At the PET-OMAD-S (machine-learned potential) level, K2TaNbO6 [R3m] shows an atomic volume of 13 A^3/atom. According to OFR2, Si2GeSn [Fmm2] (+1.5% uniaxial strain along [001]) has an atomic volume of 25 A^3/atom. At the MACE-MPA-0 (machine-learned potential) level, Ir3ZnGa2 [P4/mmm] shows an atomic volume of 14 A^3/atom. At the hybrid DFT (HSE06) level, Fe3Cu [P63/mmc] shows an atomic volume of 13 A^3/atom. According to hybrid DFT (HSE06), Hf2Mo [P-3m1] has an atomic volume of 20 A^3/atom. According to MACE-MPA-0+D3(BJ) (machine-learned potential), B4As3N [P-43m] has an atomic volume of 12 A^3/atom. At the DFT-PBEsol level, TaNb3AsBi3 [Pmm2] shows an atomic volume of 21 A^3/atom. According to PET-MAD-S 1.6 (machine-learned potential), AuGaSe2 [I-42d] has an atomic volume of 24 A^3/atom. At the PET-OMat-S (machine-learned potential) level, ScZrRuIr [F-43m] shows an atomic volume of 17 A^3/atom. According to DFT-PBEsol, TaNbSi2C4 [P3m1] has an atomic volume of 12 A^3/atom. At the rev-vdW-DF2 level, GaS [P63/mmc] shows an atomic volume of 18 A^3/atom. According to DFT-PBEsol, Mg2PbSiPAs3 [P1] has an atomic volume of 25 A^3/atom. According to DFT (r2SCAN), InGa2N2Sb [Cm] has an atomic volume of 19 A^3/atom. At the DFT (r2SCAN) level, MgYScPt2 [I-4m2] (+1.5% biaxial strain in the (001) plane) shows an atomic volume of 21 A^3/atom. At the DFT-PBEsol level, Cs3RbAg2P2 [Pm] shows an atomic volume of 32 A^3/atom. According to hybrid DFT (HSE06), Sc3GaAlN5 [R3m] has an atomic volume of 13 A^3/atom. According to DFT-PBEsol, AlGa3N3As [Cm] has an atomic volume of 14 A^3/atom. According to PET-OMAD-S (machine-learned potential), o-HfO2 [Pca21] has an atomic volume of 11 A^3/atom. In the lab, HfO2 (P21/c) shows a volume of 11.53 Å³/atom (diffraction). At the DFT-PBEsol level, GaSb (at 1 GPa) shows an atomic volume of 28 A^3/atom. At the DFT (LDA) level, TaNb2Au6Ga3 [Cmmm] shows an atomic volume of 16 A^3/atom. At the DFT (r2SCAN) level, Li2ScGaTe4 [I-4] shows an atomic volume of 32 A^3/atom. According to DFT-PBEsol, Tl2VF6 [Fm-3m] has an atomic volume of 17 A^3/atom. According to r²SCAN+SOC, Lu2Mg [P63/mmc] has an atomic volume of 27 A^3/atom. At the SCAN+rVV10 level, YSi2 [P6/mmm] (+3.6% uniaxial strain along [1-100]) shows an atomic volume of 19 A^3/atom. Experiment gives unstrained YSi2 (P6/mmm) a volume of 17.71 Å³/atom (diffraction).